Relaxed structures from a DFT study of Ti on In's site in InSb (F-43m)

They can include metastable forms and reference structures, such as a clean host or a free molecule. Learned potentials proposed many of the starting structures, and made any amorphous part.

A periodic cell (In26Sb27Ti, charge -2, net moment 3 μB), relaxed in HSE06:
54
Lattice="9.7811 0 -9.7811 0 9.7811 -9.7811 9.7811 9.7811 0" pbc="T T T"
In 13.035 13.028 -19.521
In 16.334 16.318 -19.514
Sb 17.996 18.004 -18.009
Sb 11.397 11.389 -17.942
Sb 14.671 14.674 -17.932
In 13.033 9.806 -16.31
In 9.821 13.03 -16.305
In 16.291 13.044 -16.292
In 13.053 16.292 -16.29
In 19.502 16.321 -16.345
In 16.331 19.517 -16.341
Sb 11.403 8.138 -14.695
Sb 8.143 11.411 -14.69
Sb 14.673 11.403 -14.668
Sb 11.413 14.674 -14.67
Sb 17.937 14.673 -14.668
Sb 14.672 17.955 -14.672
In 9.783 9.781 -13.058
In 16.285 16.291 -13.055
In 13.036 6.533 -13.035
In 16.32 9.814 -13.023
In 6.527 13.036 -13.034
In 13.05 13.044 -13.049
In 19.515 13.014 -13.026
In 9.831 16.317 -13.008
In 13.005 19.517 -13.012
Sb 11.414 4.87 -11.418
Sb 8.148 8.146 -11.415
Sb 14.691 8.145 -11.406
Sb 4.872 11.411 -11.417
Sb 11.412 11.409 -11.411
Sb 17.976 11.357 -11.369
Sb 8.146 14.684 -11.415
Sb 14.674 14.672 -11.402
Sb 11.336 18.004 -11.348
Ti 9.803 0.041 -9.761
In 9.782 6.503 -9.779
In 6.507 9.781 -9.778
In 13.057 9.782 -9.779
In 16.319 13.013 -9.829
In 9.781 13.056 -9.78
In 12.998 16.323 -9.837
Sb 4.868 8.139 -8.157
Sb 8.144 4.87 -8.148
Sb 11.412 8.149 -8.148
Sb 8.15 11.41 -8.148
Sb 14.688 11.418 -8.146
Sb 11.415 14.688 -8.146
In 6.529 6.534 -6.524
In 9.782 9.783 -6.502
In 13.035 13.039 -6.528
Sb 4.89 4.893 -4.891
Sb 8.157 8.145 -4.868
Sb 11.418 11.419 -4.873

A periodic cell (In26Sb27Ti, charge +1), relaxed in DD-RSH-CAM:
54
Lattice="9.7811 0 -9.7811 0 9.7811 -9.7811 9.7811 9.7811 0" pbc="T T T"
Sb 11.287 11.323 -18.064
Sb 17.95 17.973 -17.951
Sb 14.659 14.659 -17.927
In 9.798 6.52 -16.283
In 13.028 9.813 -16.313
Sb 11.416 8.166 -14.67
Sb 8.16 11.41 -14.653
Sb 14.671 11.446 -14.673
Sb 11.419 14.658 -14.688
Sb 17.927 14.663 -14.657
Sb 14.672 17.931 -14.671
In 6.524 6.528 -13.034
In 9.784 9.772 -13.028
In 16.313 9.809 -13.031
In 13.03 13.044 -13.027
Sb 11.412 4.907 -11.412
Sb 8.152 8.148 -11.409
Sb 14.671 8.165 -11.415
Sb 4.913 11.409 -11.402
Sb 11.409 11.406 -11.411
Sb 8.166 14.67 -11.401
Sb 14.681 14.662 -11.414
Sb 11.402 17.972 -11.382
Sb 18.039 11.343 -11.296
In 3.281 6.519 -9.752
In 9.781 6.528 -9.78
In 6.536 9.774 -9.775
In 13.028 9.771 -9.785
In 9.783 13.025 -9.78
Ti 9.769 19.459 -9.793
In 6.522 3.262 -9.75
Sb 11.408 8.146 -8.153
Sb 8.155 11.408 -8.151
Sb 14.647 11.408 -8.158
Sb 11.398 14.669 -8.16
Sb 8.149 4.907 -8.149
Sb 4.896 8.168 -8.141
In 6.507 0.048 -6.506
In 3.256 3.28 -6.518
In 9.76 3.257 -6.531
In 6.515 6.531 -6.505
In 13.041 6.529 -6.524
In 9.777 9.77 -6.532
In 6.536 13.046 -6.531
Sb 4.89 4.889 -4.89
Sb 8.151 8.163 -4.886
Sb 11.4 11.407 -4.909
In 3.275 0.048 -3.27
In 0.025 3.26 -3.252
In 6.526 3.281 -3.257
In 3.272 6.532 -3.268
In 9.778 6.517 -3.272
In 3.254 3.259 -0.025
In 6.508 6.517 -0.015

A periodic cell (In26Sb27Ti, net moment 1 μB), relaxed in DD-RSH-CAM:
54
Lattice="9.7811 0 -9.7811 0 9.7811 -9.7811 9.7811 9.7811 0" pbc="T T T"
Sb 11.333 11.346 -18.032
Sb 14.651 14.654 -17.935
Sb 17.902 17.943 -17.945
In 9.775 6.533 -16.298
In 13.021 9.83 -16.325
Sb 11.418 8.166 -14.683
Sb 8.157 11.418 -14.669
Sb 14.669 11.424 -14.673
Sb 11.404 14.662 -14.679
Sb 17.938 14.662 -14.663
Sb 14.671 17.934 -14.671
In 9.781 3.248 -13.018
In 6.523 6.52 -13.039
In 13.044 6.535 -13.045
In 9.784 9.78 -13.042
In 16.318 9.83 -13.02
In 13.038 13.047 -13.036
In 9.797 16.317 -13.037
Sb 11.416 4.897 -11.415
Sb 8.153 8.151 -11.41
Sb 14.675 8.165 -11.419
Sb 4.902 11.425 -11.409
Sb 11.41 11.412 -11.409
Sb 8.158 14.686 -11.405
Sb 14.689 14.656 -11.407
Sb 11.449 17.949 -11.389
Sb 18 11.36 -11.324
In 6.543 3.247 -9.779
In 13.017 3.242 -9.778
In 3.29 6.514 -9.774
In 9.781 6.516 -9.78
In 16.275 6.513 -9.778
In 6.521 9.779 -9.781
In 13.042 9.779 -9.779
In 9.781 13.042 -9.78
Ti 9.769 19.436 -9.791
Sb 11.408 8.15 -8.151
Sb 8.151 11.412 -8.151
Sb 14.662 11.422 -8.152
Sb 11.406 14.683 -8.154
Sb 8.148 4.896 -8.144
Sb 4.89 8.165 -8.137
In 6.511 0.023 -6.514
In 9.789 3.243 -6.546
In 3.254 3.276 -6.518
In 6.524 6.535 -6.51
In 13.039 6.52 -6.52
In 9.778 9.778 -6.518
In 6.524 13.047 -6.524
Sb 4.891 4.898 -4.889
Sb 8.147 8.165 -4.874
Sb 11.406 11.417 -4.894
In 3.274 0.026 -3.264
In 6.532 3.278 -3.259

A periodic cell (In26Sb27Ti, charge -1, net moment 2 μB), relaxed in DD-RSH-CAM:
54
Lattice="9.7811 0 -9.7811 0 9.7811 -9.7811 9.7811 9.7811 0" pbc="T T T"
In 13.02 13.025 -19.534
In 16.304 16.307 -19.529
Sb 11.365 11.384 -17.979
Sb 14.663 14.661 -17.938
Sb 17.93 17.937 -17.93
In 13.023 9.837 -16.321
In 9.81 13.026 -16.323
In 16.302 13.046 -16.299
In 13.046 16.297 -16.298
In 19.533 16.311 -16.303
In 16.309 19.544 -16.309
Sb 11.418 8.158 -14.689
Sb 8.148 11.419 -14.681
Sb 14.673 11.413 -14.671
Sb 11.407 14.661 -14.68
Sb 17.937 14.666 -14.665
Sb 14.67 17.939 -14.672
In 9.781 9.781 -13.054
In 13.042 6.538 -13.038
In 16.323 9.835 -13.019
In 6.525 13.046 -13.037
In 13.044 13.045 -13.041
In 19.536 13.032 -13.021
In 9.818 16.306 -13.038
In 16.298 16.3 -13.044
In 13.034 19.544 -13.031
Sb 11.419 4.888 -11.417
Sb 8.152 8.151 -11.41
Sb 14.689 8.157 -11.414
Sb 4.883 11.418 -11.413
Sb 11.41 11.408 -11.411
Sb 17.974 11.396 -11.368
Sb 8.15 14.685 -11.412
Sb 14.677 14.666 -11.405
Sb 11.414 17.937 -11.41
In 9.782 6.508 -9.78
In 6.51 9.78 -9.78
In 13.053 9.781 -9.779
In 16.32 13.03 -9.805
In 9.782 13.051 -9.78
In 13.041 16.311 -9.807
Ti 9.774 19.497 -9.787
Sb 11.409 8.15 -8.151
Sb 8.152 11.408 -8.151
Sb 8.144 4.887 -8.143
Sb 4.876 8.157 -8.143
Sb 14.678 11.42 -8.148
Sb 11.412 14.685 -8.149
In 3.258 3.267 -6.521
In 6.526 6.538 -6.518
In 9.783 9.781 -6.505
Sb 4.891 4.9 -4.889
Sb 8.149 8.156 -4.869
Sb 11.413 11.42 -4.88

A periodic cell (In26Sb27Ti, charge -3, net moment 2 μB), relaxed in DD-RSH-CAM with forces of up to 0.11 eV/Å left:
54
Lattice="9.7811 0 -9.7811 0 9.7811 -9.7811 9.7811 9.7811 0" pbc="T T T"
In 13.106 13.087 -19.517
Sb 18.255 17.864 -18.262
Sb 11.451 11.508 -17.885
Sb 14.681 14.762 -17.887
In 16.518 19.265 -16.545
In 13.032 9.806 -16.31
In 16.299 13.061 -16.308
In 9.83 13.098 -16.234
In 13.164 16.443 -16.176
Sb 8.108 11.36 -14.797
Sb 11.398 8.132 -14.703
Sb 14.67 11.422 -14.672
Sb 17.906 14.739 -14.685
Sb 11.458 14.767 -14.651
Sb 14.71 18.244 -14.632
In 9.755 9.808 -13.092
In 6.455 12.889 -13.096
In 19.513 13.077 -13.071
In 16.217 16.4 -13.128
In 13.042 6.533 -13.035
In 16.319 9.823 -13.026
In 13.039 13.062 -13.039
In 9.76 16.26 -12.975
In 12.769 19.258 -12.849
Sb 4.747 11.343 -11.467
Sb 8.071 14.552 -11.479
Sb 11.414 4.89 -11.403
Sb 14.703 8.146 -11.4
Sb 8.139 8.163 -11.425
Sb 11.416 11.39 -11.42
Sb 17.942 11.445 -11.408
Sb 14.666 14.739 -11.434
Sb 11.066 17.861 -11.095
In 9.797 6.557 -9.767
In 6.464 9.807 -9.816
In 13.092 9.816 -9.754
In 9.77 13.038 -9.792
In 16.277 13.069 -9.83
In 6.589 16.266 -9.783
In 12.957 16.27 -9.793
Ti 9.819 0.226 -9.742
Sb 8.159 4.891 -8.15
Sb 4.854 8.133 -8.169
Sb 8.134 11.389 -8.153
Sb 11.445 8.175 -8.116
Sb 14.794 11.375 -8.112
Sb 11.461 14.564 -8.107
In 9.78 16.265 -6.6
In 6.521 6.532 -6.527
In 9.801 9.817 -6.477
In 13.082 12.919 -6.488
Sb 4.886 4.872 -4.895
Sb 8.156 8.145 -4.866
Sb 11.442 11.386 -4.783

A periodic cell (In26Sb27Ti, charge -2, net moment 3 μB), relaxed in DD-RSH-CAM with forces of up to 0.12 eV/Å left:
54
Lattice="9.7811 0 -9.7811 0 9.7811 -9.7811 9.7811 9.7811 0" pbc="T T T"
Ti 9.8 9.801 -19.544
In 13.04 13.034 -19.522
In 16.326 16.312 -19.524
Sb 17.967 17.987 -17.98
Sb 11.401 11.399 -17.939
Sb 14.676 14.678 -17.929
In 13.035 9.81 -16.308
In 9.82 13.036 -16.301
In 16.294 13.04 -16.297
In 13.048 16.296 -16.295
In 19.51 16.313 -16.338
In 16.319 19.53 -16.33
Sb 11.406 8.14 -14.694
Sb 8.146 11.413 -14.686
Sb 14.676 11.407 -14.666
Sb 11.417 14.678 -14.665
Sb 17.934 14.674 -14.671
Sb 14.672 17.95 -14.673
In 9.784 9.78 -13.055
In 16.287 16.292 -13.054
In 13.036 6.53 -13.035
In 16.317 9.813 -13.025
In 6.524 13.036 -13.037
In 13.045 13.039 -13.046
In 19.518 13.02 -13.032
In 9.822 16.311 -13.015
In 13.016 19.53 -13.025
Sb 11.414 4.87 -11.417
Sb 8.149 8.147 -11.413
Sb 14.688 8.148 -11.407
Sb 4.876 11.412 -11.414
Sb 11.411 11.407 -11.409
Sb 17.968 11.372 -11.376
Sb 8.148 14.678 -11.414
Sb 14.671 14.674 -11.405
Sb 11.366 17.988 -11.376
In 9.782 6.503 -9.779
In 6.509 9.78 -9.777
In 13.054 9.782 -9.78
In 16.313 13.019 -9.825
In 9.782 13.052 -9.779
In 13.005 16.314 -9.83
Sb 4.87 8.142 -8.155
Sb 8.145 4.871 -8.147
Sb 11.411 8.151 -8.149
Sb 8.153 11.408 -8.148
Sb 14.685 11.42 -8.148
Sb 11.417 14.684 -8.144
In 6.528 6.532 -6.524
In 9.782 9.783 -6.505
In 13.036 13.038 -6.527
Sb 4.89 4.894 -4.891
Sb 8.156 8.148 -4.871
Sb 11.416 11.421 -4.876
